Computed values

compound & space group & system & method & volume [Å³/atom] & observed \\
\hline
HfNb$_{2}$SnO$_{8}$ & P$\bar{4}$m2 & - & DFT-PBE & 11.7 & - \\
CaLaSn6 & P4/mmm & -1% biaxial strain in the (110) plane & PET-OMAD-S (machine-learned potential) & 25.9 & - \\
polar orthorhombic HfO$_{2}$ & Pca2$_{1}$ & - & DFT-PBEsol & 10.9 & HfO2 (P21/c): volume = 11.53 Å³/atom (diffraction) \\
MoCoNiSi$_{6}$ & I4mm & - & DFT-PBE & 14.0 & - \\